Bi2 Se4 Zn1 [R-3m, #166]
functional: PBE+D3(BJ)
atomic volume: 25.2 Å3/atom

thorium dioxide [I4/mmm, #139], Cl replacing O (ClO), under -2% of biaxial strain in the (001) plane, 1 in 16
functional: AM05
total magnetic moment per cell: 0.999 μB
maximum local spin moment: 0.076 μB

C1 Ge1 Si2 [Pmm2, #25], In replacing Si (InSi) (next to 2 C), 1 in 16
functional: GGA-PBE
a-axis length: 3.523 Å
unit-cell edge length b: 3.534 Å
lattice parameter c: 5.190 Å
average nearest-neighbor distance at the 2-coordinate dopant site: 2.289 Å
relative change in mean atomic volume: 2.032 %

C1 Mo1 N1 Nb1 [P3m1, #156], neutral N-on-C antisite defect (NC), 36-atom cell
functional: GGA-PBE
average outward breathing displacement of the defect's nearest neighbours: 0.009 Å
largest host-atom relaxation distance: 0.015 Å

Al1 B2 N3 [Imm2, #44], (100) surface, 4.1 Å film
functional: LDA
remark: doubtful: it includes the strain energy of another functional's geometry
surface energy γ: 2.53 J/m2

Ru3Rh [P-6m2], neutral Rh vacancy, 36-atom cell, Ru-rich
functional: GGA-PBE
defect formation enthalpy ΔHf: 2.33 eV

NbTi3O8 [Pmm2], neutral O vacancy (site 2 of 6), 24-atom cell
functional: GGA-PBE
DOS within ~0.4 eV of EF: 0.383 states/eV per atom

silicon carbide [P3m1, #156], P replacing C (PC) (site 5 of 5), 1 in 20
functional: GGA-PBEsol
a-axis length: 3.111 Å
lattice parameter c: 12.71 Å
average nearest-neighbor distance at the 4-coordinate dopant site: 2.148 Å
relative change in mean atomic volume: 2.955 %

Sn3Ge2SiN8 [Pm], V substituting for Sn (site 3 of 3), 1 in 9
functional: GGA-PBE
remark: doubtful: the moment doesn't fit the electron count, so bands are partly filled on this k-mesh
total magnetic moment per cell: 0.889 μB
maximum local spin moment: 0.602 μB

Co1 Fe1 Ni1 [P2/m, #10], (001) surface, 18.2 Å film
functional: vdW-DF
work function φ: 4.67 eV

Al2 N1 P1 [R3m, #160], (11-20) surface, 5.2 Å film
functional: PW91
ionization potential: 5.12 eV

TiBiFe2O6 [R3]
functional: WC
remark: not the ground state; doubtful
DOS within ~0.4 eV of EF: 0.447 states/eV per atom
spin polarization near EF: -89.43 %

Ge2Si5 [R3m], B substituting for Si (site 4 of 10), 1 in 30
functional: GGA-PBEsol
a-axis length: 3.871 Å
lattice parameter c: 66.12 Å
average nearest-neighbor distance at the 4-coordinate dopant site: 2.104 Å
relative change in mean atomic volume: -2.069 %

SnS [Pnma], (110) surface, 5.6 Å film
functional: LDA
ionization potential: 5.39 eV
experiment: SnS (Pnma): ionisation energy = 4.71 eV (single crystal, 300 K, XPS)

InGaN2 [P3m1], neutral In vacancy (site 2 of 2), 32-atom cell, from the pure elements
functional: GGA-PBE
remark: doubtful: it includes the strain energy of another functional's geometry
defect formation enthalpy ΔHf: 5.08 eV

Mo2 Re1 S8 W1 [Pmm2, #25], neutral missing S atom (VS) (next to 1 Mo and 2 Re), 24-atom cell, from the pure elements
functional: rev-vdW-DF2
defect formation enthalpy ΔHf: 1.60 eV

Al1 Ga2 In1 P4 [Cm, #8], (010) surface, 4.0 Å film
functional: PBE+D3(BJ)
conduction band minimum below the vacuum level: 3.73 eV

Si6CN7 [P3], far pair
functional: GGA-PBEsol
pair association energy (negative favors association): -0.712 eV

alpha-quartz silica [P3₂21, #154], (0001) surface, 5.5 Å film
functional: GGA-PBEsol
ionization potential: 8.25 eV
experiment: SiO2 (amorphous): ionisation energy = 9.4 eV

Co2 Fe1 Ga1 Ti2 [Cmcm, #63]
functional: SevenNet-0 (machine-learned potential)
atomic volume: 13.0 Å3/atom

molybdenum trioxide-II [P2₁/m, #11]
functional: LDA
calculated band gap: 1.68 eV
experiment: MoO3 (orthorhombic layered, Pnma): band gap = 3.0 eV

B4 magnesium oxide, neutral missing Mg atom (VMg), 36-atom cell
functional: r²SCAN
total magnetic moment per cell: 2 μB
maximum local spin moment: 0.356 μB

chalcopyrite cadmium tin arsenide, (110) surface, 8.7 Å film
functional: WC
calculated lowest direct bandgap: 0.809 eV
experiment: bulk CdSnAs2 (I-42d): band gap = 0.22 eV (polycrystal, 98% dense, thermal activation of high-temperature resistivity)

laurite (ruthenium disulfide), (001) surface, 8.4 Å film
functional: HSE
calculated band gap: 1.94 eV
experiment: bulk RuS2 (Pa-3): band gap = 1.3 eV

Mo1 N3 W2 [P3m1, #156]
functional: r²SCAN
DOS within ~0.4 eV of EF: 0.639 states/eV per atom

rhombohedral sodium niobate [R3c, #161]
functional: SevenNet-0 (machine-learned potential)
E_f: -2.45 eV/atom
experiment: NaNbO3 (orthorhombic, Pbcm): formation enthalpy = -1287 kJ/mol (298 K)

MAX-phase Ti₂CGe, Mo replacing Ti (MoTi), 1 in 16
functional: vdW-DF-C09
remark: doubtful: it includes the strain energy of another functional's geometry
substitutional energy: 1.25 eV

InAlS3 [R3c]
functional: GGA-PBEsol
E_f: -0.83 eV/atom

CdZnSiO4 [I212121], In substituting for Si, 1 in 4
functional: GGA-PBEsol
remark: doubtful
total magnetic moment per cell: 1 μB

Nb1 S3 Se3 W2 [Cm, #8], two-dimensional crystal, 1 layer
functional: PBE+D3(BJ)
remark: doubtful
work function φ: 5.46 eV

In3P2As [Imm2], (010) surface, 18.9 Å film
functional: HSE06@PBE
calculated band gap: 1.19 eV

tin monoxide [Pnma, #62], two-dimensional crystal, 2 layers
functional: rVV10
ionization potential: 5.31 eV
experiment: SnO (P4/nmm): ionisation energy = 4.65 eV (film, p-type, measured in air, photoelectron spectroscopy in air)